Calculated properties

We ran r2SCAN meta-GGA on Li4Cu3Mn3Sn2O16 (C2/m, no. 12) and found that its V/N is 10.4 A^3/atom.

When Mg4Ni (I4/m, no. 87) is calculated with revTPSS, the V/N is 18.6 A^3/atom.

When ThCo2Ni3 (Cmmm, no. 65) is calculated with r2SCAN meta-GGA, the V/N is 13.9 A^3/atom.

When CrN (Fm-3m) is measured, the volume is 8.92 Å³/atom (diffraction). We ran r2SCAN+rVV10 on cubic CrN and found that its V/N is 8.8 A^3/atom.

We ran r2SCAN meta-GGA on Ca2ScGaO5 (Ima2) and found that its V/N is 13.0 A^3/atom.

When Ca3Fe12Ti16VO48 (R3) is calculated with r2SCAN+U, the V/N is 10.5 A^3/atom.

We ran HSE06 hybrid DFT on BaPbBi4Nb4O18 (Amm2, no. 38) and found that its V/N is 14.4 A^3/atom.

When NaSb(PO4)2 (C2/m, no. 12) is calculated with r2SCAN+rVV10, the V/N is 12.3 A^3/atom.

When Ca3Be2Si4 (C2/m, no. 12) is calculated with r2SCAN meta-GGA, the V/N is 19.4 A^3/atom.

When Ta3Ge2 (P4/mbm) is calculated with r2SCAN meta-GGA, the V/N is 16.5 A^3/atom.

When Th2Ni2Hg (P4/mbm, no. 127) is calculated with r2SCAN meta-GGA, the V/N is 21.3 A^3/atom.

When LiHf3N4 (I4/mmm) is calculated with r2SCAN+rVV10, the V/N is 11.1 A^3/atom.